Relaxed structures from a DFT study of interstitial Cr in GeSi (F-43m)

They can include metastable forms and reference structures, such as a clean host or a free molecule. Learned potentials proposed many of the starting structures, and made any amorphous part.

A periodic cell (CrGe27Si27, charge -1, net moment 3 μB), relaxed in HSE06 with forces of up to 0.15 eV/Å left:
55
Lattice="-8.3202 0 8.3202 0 8.3202 8.3202 -8.3202 8.3202 0" pbc="T T T"
Ge -0.037 0.053 0.033
Ge -2.777 2.773 0.003
Ge -2.74 0.055 2.739
Ge -0.007 2.77 2.767
Ge -2.776 5.553 2.778
Ge -5.541 8.312 2.776
Si -4.163 4.163 4.162
Si -6.938 6.936 4.158
Si -9.697 9.732 4.185
Ge -11.056 5.534 5.532
Ge -2.776 8.311 5.546
Ge -5.547 5.544 5.55
Ge -8.321 8.312 5.553
Ge -5.547 11.005 5.556
Ge -11.098 11.098 5.564
Ge -8.358 13.848 5.574
Si -6.934 4.164 6.937
Si -9.711 6.937 6.925
Si -4.158 6.936 6.944
Si -12.481 9.698 6.931
Si -6.949 9.702 6.944
Si -9.704 12.48 6.954
Ge -8.321 5.553 8.321
Ge -11.097 8.305 8.32
Ge -5.557 8.312 8.323
Ge -13.851 11.096 8.319
Ge -8.327 11.075 8.332
Ge -11.089 13.856 8.33
Ge -5.574 13.852 8.355
Si -9.71 4.179 9.707
Si -12.491 6.932 9.702
Si -6.928 6.931 9.718
Si -15.231 9.73 9.718
Si -9.708 9.7 9.712
Si -4.187 9.731 9.697
Si -12.465 12.484 9.715
Si -6.952 12.483 9.708
Si -9.707 15.258 9.709
Ge -8.318 8.303 11.101
Ge -11.088 11.079 11.094
Ge -5.564 11.093 11.101
Ge -13.84 13.852 11.073
Ge -8.326 13.857 11.091
Si -12.399 15.301 12.413
Si -9.703 6.935 12.491
Si -12.472 9.703 12.475
Si -6.932 9.695 12.489
Si -15.264 12.441 12.488
Si -9.71 12.485 12.47
Ge -8.316 11.096 13.856
Cr -13.865 13.87 13.869
Ge -13.865 16.606 13.871
Si -9.721 9.734 15.232
Si -12.483 12.456 15.248
Si -15.335 15.297 15.324

A periodic cell (CrGe27Si27, charge -2, net moment 2 μB), relaxed in HSE06 with forces of up to 0.14 eV/Å left:
55
Lattice="-8.3202 0 8.3202 0 8.3202 8.3202 -8.3202 8.3202 0" pbc="T T T"
Ge -0.033 0.027 0.025
Ge -5.553 5.529 0.037
Ge -2.754 0.025 2.745
Ge -0.015 2.76 2.766
Ge -5.547 8.311 2.773
Si -4.155 4.168 4.16
Si -6.939 6.932 4.161
Si -9.711 9.721 4.179
Ge -2.772 8.308 5.543
Ge -5.54 0.021 5.56
Ge -5.547 5.544 5.551
Ge -8.327 8.31 5.553
Ge -5.544 11.009 5.552
Ge -11.09 11.1 5.567
Ge -8.323 13.842 5.563
Si -6.939 4.169 6.94
Si -9.724 6.94 6.925
Si -4.157 6.933 6.939
Si -12.475 9.711 6.94
Si -6.947 9.7 6.94
Si -9.692 12.495 6.943
Ge -8.33 5.557 8.326
Ge -11.094 8.319 8.326
Ge -5.554 8.312 8.324
Ge -13.853 11.099 8.325
Ge -8.323 11.081 8.328
Ge -2.776 11.09 8.32
Ge -11.089 13.853 8.322
Si -9.713 4.168 9.707
Si -12.487 6.945 9.705
Si -6.929 6.939 9.719
Si -15.242 9.725 9.71
Si -9.705 9.707 9.714
Si -4.181 9.729 9.702
Si -12.468 12.491 9.717
Si -6.947 12.494 9.705
Si -9.71 15.236 9.707
Ge -11.087 5.558 11.095
Ge -8.313 8.316 11.102
Ge -11.091 11.081 11.097
Ge -5.562 11.099 11.097
Ge -13.857 13.837 11.074
Ge -8.326 13.857 11.098
Si -12.446 15.313 12.44
Si -9.688 6.936 12.494
Si -12.476 9.698 12.471
Si -6.935 9.707 12.486
Si -15.254 12.415 12.464
Si -9.719 12.496 12.478
Ge -8.323 11.099 13.856
Cr -13.872 13.837 13.87
Ge -11.082 13.849 13.863
Si -9.716 9.726 15.234
Si -12.496 12.438 15.26
Si -15.286 15.314 15.307

A periodic cell (CrGe27Si27, charge +2, net moment 4 μB), relaxed in DD-RSH-CAM:
55
Lattice="-8.3202 0 8.3202 0 8.3202 8.3202 -8.3202 8.3202 0" pbc="T T T"
Ge -2.736 2.741 0.043
Ge -5.558 5.551 0.04
Ge -0.054 0.071 0.056
Ge -2.722 0.07 2.725
Ge -0.039 2.745 2.738
Ge -5.545 2.785 2.777
Ge -8.319 5.545 2.779
Ge -2.778 5.545 2.781
Ge -5.551 8.301 2.783
Si -4.161 4.16 4.163
Si -6.933 6.917 4.166
Si -9.696 9.707 4.192
Ge -5.549 0.072 5.548
Ge -2.774 2.784 5.546
Ge -11.06 5.549 5.541
Ge -8.317 8.3 5.548
Ge -8.323 2.784 5.553
Ge -5.548 5.536 5.55
Ge -0.038 5.553 5.56
Ge -2.779 8.3 5.553
Ge -5.547 11.026 5.551
Si -6.936 4.16 6.936
Si -9.706 6.937 6.949
Si -4.163 6.917 6.934
Si -12.464 9.72 6.953
Si -6.949 9.68 6.951
Si -9.71 12.461 6.952
Ge -5.552 2.784 8.322
Ge -8.318 5.544 8.318
Ge -2.776 5.546 8.321
Ge -11.092 8.322 8.327
Ge -5.545 8.301 8.318
Ge -8.322 11.08 8.326
Si -9.709 4.18 9.709
Si -12.469 6.937 9.714
Si -6.949 6.938 9.705
Si -15.226 9.706 9.721
Si -9.71 9.704 9.709
Si -4.191 9.705 9.701
Si -12.467 12.462 9.706
Si -6.95 12.463 9.713
Si -9.708 15.23 9.711
Ge -5.538 5.554 11.058
Ge -8.326 8.323 11.091
Ge -11.094 11.08 11.095
Si -15.294 12.404 12.444
Si -12.409 15.322 12.413
Si -9.711 6.937 12.47
Si -12.467 9.68 12.469
Si -6.954 9.722 12.464
Si -9.706 12.463 12.468
Cr -13.871 13.937 13.868
Si -9.719 9.706 15.227
Si -12.441 12.404 15.298
Si -15.326 15.323 15.329

A periodic cell (CrGe27Si27, charge +1, net moment 5 μB), relaxed in DD-RSH-CAM with forces of up to 0.11 eV/Å left:
55
Lattice="-8.3202 0 8.3202 0 8.3202 8.3202 -8.3202 8.3202 0" pbc="T T T"
Ge -0.042 0.039 0.044
Ge -5.546 5.541 0.046
Ge -2.728 2.724 0.05
Ge -2.735 0.039 2.736
Ge -0.048 2.725 2.73
Ge -5.546 2.776 2.78
Ge -8.319 5.543 2.781
Ge -2.78 5.542 2.783
Ge -5.55 8.308 2.783
Si -4.163 4.163 4.166
Si -6.933 6.929 4.166
Si -9.707 9.708 4.184
Ge -5.549 0.047 5.55
Ge -2.777 2.775 5.549
Ge -0.041 5.542 5.546
Ge -8.316 8.308 5.548
Ge -8.319 2.775 5.551
Ge -11.055 5.541 5.553
Ge -5.547 5.539 5.55
Ge -2.781 8.309 5.551
Ge -5.548 11.047 5.551
Si -6.933 4.163 6.934
Si -9.701 6.948 6.949
Si -4.162 6.929 6.935
Si -12.468 9.721 6.949
Si -6.947 9.699 6.947
Si -9.713 12.473 6.947
Ge -5.549 2.774 8.32
Ge -8.316 5.541 8.316
Ge -2.777 5.542 8.319
Ge -11.092 8.32 8.327
Ge -5.546 8.309 8.316
Ge -8.324 11.086 8.326
Si -9.708 4.186 9.71
Si -12.469 6.948 9.719
Si -6.948 6.949 9.699
Si -15.234 9.708 9.711
Si -9.708 9.71 9.71
Si -4.183 9.708 9.709
Si -12.471 12.472 9.703
Si -6.947 12.472 9.718
Si -9.708 15.238 9.71
Ge -5.552 5.542 11.053
Ge -8.324 8.32 11.094
Ge -11.093 11.086 11.094
Si -15.314 12.418 12.422
Si -12.424 15.318 12.424
Si -9.717 6.948 12.471
Si -12.471 9.7 12.472
Si -6.949 9.722 12.47
Si -9.703 12.472 12.472
Cr -13.869 13.886 13.87
Si -9.71 9.708 15.235
Si -12.422 12.418 15.319
Si -15.313 15.319 15.316

A periodic cell (CrGe27Si27, net moment 4 μB), relaxed in DD-RSH-CAM:
55
Lattice="-8.3202 0 8.3202 0 8.3202 8.3202 -8.3202 8.3202 0" pbc="T T T"
Ge -0.039 0.037 0.04
Ge -2.733 2.723 0.045
Ge -5.552 5.531 0.047
Ge -2.74 0.036 2.74
Ge -0.042 2.728 2.736
Ge -2.782 5.545 2.781
Ge -5.548 8.312 2.78
Si -4.163 4.163 4.165
Si -6.936 6.936 4.162
Si -9.712 9.716 4.185
Ge -5.55 0.023 5.55
Ge -11.052 5.529 5.548
Ge -8.318 8.312 5.55
Ge -2.781 8.311 5.549
Ge -5.549 11.049 5.548
Ge -5.548 5.542 5.55
Ge -0.04 5.536 5.551
Ge -11.099 11.093 5.559
Si -6.932 4.164 6.935
Si -9.704 6.947 6.94
Si -4.16 6.935 6.939
Si -12.475 9.712 6.943
Si -6.942 9.71 6.943
Si -9.708 12.481 6.949
Ge -8.317 5.544 8.316
Ge -11.094 8.313 8.324
Ge -5.549 8.312 8.317
Ge -13.859 11.093 8.318
Ge -8.325 11.079 8.326
Ge -11.093 13.856 8.323
Si -9.709 4.186 9.71
Si -12.477 6.948 9.714
Si -6.94 6.948 9.702
Si -15.233 9.717 9.707
Si -9.705 9.706 9.712
Si -4.184 9.715 9.712
Si -12.468 12.48 9.708
Si -6.952 12.48 9.714
Si -9.71 15.25 9.71
Ge -5.546 5.534 11.054
Ge -8.32 8.311 11.098
Ge -11.091 11.078 11.092
Ge -5.555 11.093 11.1
Ge -8.323 13.858 11.097
Si -15.314 12.433 12.421
Si -12.418 15.317 12.42
Si -9.715 6.947 12.478
Si -12.474 9.709 12.476
Si -6.943 9.717 12.475
Si -9.706 12.479 12.468
Ge -8.318 11.093 13.863
Cr -13.861 13.864 13.88
Si -9.707 9.715 15.234
Si -12.42 12.428 15.32
Si -15.318 15.322 15.322

A periodic cell (CrGe27Si27, charge -1, net moment 3 μB), relaxed in DD-RSH-CAM with forces of up to 0.11 eV/Å left:
55
Lattice="-8.3202 0 8.3202 0 8.3202 8.3202 -8.3202 8.3202 0" pbc="T T T"
Ge -0.04 0.037 0.034
Ge -2.739 2.731 0.044
Ge -5.561 5.531 0.038
Ge -2.738 0.04 2.74
Ge -0.039 2.732 2.731
Ge -2.778 5.546 2.779
Ge -5.547 8.312 2.777
Si -4.165 4.162 4.163
Si -6.933 6.937 4.159
Si -9.706 9.721 4.177
Ge -11.046 5.529 5.547
Ge -8.32 8.313 5.548
Ge -5.545 0.024 5.551
Ge -5.547 5.542 5.55
Ge -0.047 5.524 5.561
Ge -2.776 8.313 5.553
Ge -5.551 11.042 5.554
Ge -11.097 11.092 5.558
Si -6.931 4.163 6.935
Si -9.704 6.949 6.938
Si -4.161 6.937 6.938
Si -12.476 9.713 6.94
Si -6.947 9.705 6.944
Si -9.715 12.476 6.954
Ge -8.318 5.547 8.321
Ge -11.094 8.315 8.322
Ge -5.55 8.309 8.322
Ge -13.858 11.093 8.323
Ge -8.325 11.078 8.331
Ge -11.099 13.863 8.329
Si -9.708 4.186 9.706
Si -12.481 6.942 9.707
Si -6.939 6.943 9.711
Si -15.234 9.715 9.704
Si -9.709 9.705 9.712
Si -4.186 9.717 9.709
Si -12.468 12.485 9.711
Si -6.948 12.481 9.711
Si -9.709 15.251 9.709
Ge -5.537 5.537 11.069
Ge -8.322 8.312 11.102
Ge -11.092 11.081 11.096
Ge -5.558 11.091 11.099
Ge -8.319 13.864 11.093
Si -15.326 12.421 12.433
Si -12.407 15.321 12.427
Si -9.711 6.944 12.482
Si -12.473 9.707 12.477
Si -6.938 9.712 12.478
Si -9.703 12.482 12.468
Ge -8.317 11.094 13.862
Cr -13.863 13.861 13.869
Si -9.709 9.722 15.236
Si -12.419 12.424 15.307
Si -15.324 15.319 15.307

A periodic cell (CrGe27Si27, charge -2, net moment 2 μB), relaxed in DD-RSH-CAM:
55
Lattice="-8.3202 0 8.3202 0 8.3202 8.3202 -8.3202 8.3202 0" pbc="T T T"
Ge -0.033 0.033 0.033
Ge -2.742 2.736 0.035
Ge -5.553 5.529 0.046
Ge -2.75 0.031 2.741
Ge -0.041 2.73 2.739
Ge -5.557 2.778 2.778
Ge -5.544 8.31 2.773
Si -4.162 4.165 4.167
Si -6.938 6.937 4.162
Si -9.714 9.714 4.18
Ge -11.065 5.53 5.543
Ge -2.772 8.308 5.543
Ge -5.543 0.027 5.555
Ge -5.547 5.544 5.552
Ge -8.326 8.309 5.555
Ge -5.546 11.025 5.55
Ge -11.092 11.097 5.564
Ge -8.342 13.851 5.56
Si -6.934 4.165 6.931
Si -9.717 6.939 6.934
Si -4.158 6.941 6.937
Si -12.476 9.718 6.939
Si -6.95 9.706 6.945
Si -9.703 12.492 6.945
Ge -8.323 5.552 8.324
Ge -11.094 8.322 8.326
Ge -5.554 8.31 8.323
Ge -13.857 11.099 8.324
Ge -8.322 11.088 8.326
Ge -11.092 13.861 8.32
Si -9.71 4.186 9.709
Si -12.48 6.945 9.706
Si -6.94 6.941 9.717
Si -15.239 9.72 9.71
Si -9.705 9.714 9.712
Si -4.184 9.722 9.704
Si -12.469 12.486 9.712
Si -6.944 12.489 9.709
Si -9.71 15.247 9.706
Ge -5.54 5.526 11.064
Ge -11.093 5.55 11.096
Ge -8.316 8.318 11.102
Ge -11.089 11.086 11.098
Ge -8.325 13.864 11.099
Si -15.301 12.406 12.42
Si -12.434 15.32 12.429
Si -9.697 6.936 12.48
Si -12.471 9.704 12.468
Si -6.936 9.716 12.484
Si -9.711 12.491 12.48
Ge -8.321 11.094 13.86
Cr -13.871 13.833 13.872
Si -9.711 9.718 15.232
Si -12.444 12.414 15.306
Si -15.303 15.32 15.315

A periodic cell (CrGe27Si27, charge -1, atomic moments summing to 2.7 μB), relaxed in r2SCAN with forces of up to 0.11 eV/Å left:
55
Lattice="-8.3202 0 8.3202 0 8.3202 8.3202 -8.3202 8.3202 0" pbc="T T T"
Ge -0.022 0.035 0.018
Ge -2.752 0.038 2.747
Ge -5.54 8.313 2.772
Si -4.161 4.163 4.163
Si -6.937 6.938 4.158
Si -9.697 9.729 4.172
Ge -11.05 5.531 5.541
Ge -5.547 5.548 5.548
Ge -2.775 8.319 5.547
Ge -0.048 5.52 5.564
Ge -8.321 8.319 5.55
Ge -5.547 11.011 5.554
Ge -11.094 11.094 5.561
Si -6.932 4.164 6.936
Si -9.704 6.938 6.928
Si -4.157 6.938 6.942
Si -12.487 9.705 6.931
Si -6.945 9.701 6.942
Si -9.712 12.482 6.954
Ge -8.317 5.55 8.326
Ge -11.096 8.314 8.315
Ge -5.56 8.309 8.326
Ge -13.854 11.101 8.328
Ge -8.329 11.076 8.326
Ge -2.797 11.102 8.314
Ge -11.097 13.857 8.335
Ge -5.567 13.851 8.341
Si -9.71 4.165 9.705
Si -12.489 6.932 9.694
Si -6.928 6.928 9.729
Si -15.235 9.723 9.714
Si -9.71 9.707 9.714
Si -4.184 9.725 9.698
Si -12.47 12.49 9.727
Si -6.949 12.487 9.698
Si -9.704 15.254 9.706
Ge -11.098 5.55 11.09
Ge -8.32 8.311 11.106
Ge -16.63 11.098 11.094
Ge -11.091 11.084 11.101
Ge -5.562 11.098 11.094
Ge -13.849 13.851 11.093
Ge -8.32 13.859 11.088
Si -12.406 15.29 12.439
Si -9.71 6.934 12.49
Si -12.477 9.702 12.479
Si -6.928 9.701 12.491
Si -15.266 12.451 12.514
Si -9.702 12.488 12.472
Ge -8.318 11.093 13.861
Cr -13.862 13.857 13.868
Ge -13.862 16.61 13.869
Si -9.72 9.73 15.245
Si -12.485 12.47 15.225
Si -15.324 15.28 15.295
